Computed values

zirconium sulphate (Zr(SO₄)₂) (P3̄m1) | HISS | calculated electronic band gap at the HISS level 6.50 eV | calculated E_g^dir − E_g (HISS) 0.04 eV
sodium radium phosphide (NaRaP) (P6₃/mmc) | HISS | calculated electronic band gap at the HISS level 1.69 eV | calculated E_g^dir − E_g (HISS) 0.00 eV
β-silver aluminum oxide | HISS | calculated electronic band gap at the HISS level 3.25 eV | calculated E_g^dir − E_g (HISS) 0.25 eV [lab value: band gap = 2.95 eV (powder)]
BaHgI2 (Fm-3m) | HISS | calculated electronic band gap at the HISS level 2.98 eV | calculated E_g^dir − E_g (HISS) 0.59 eV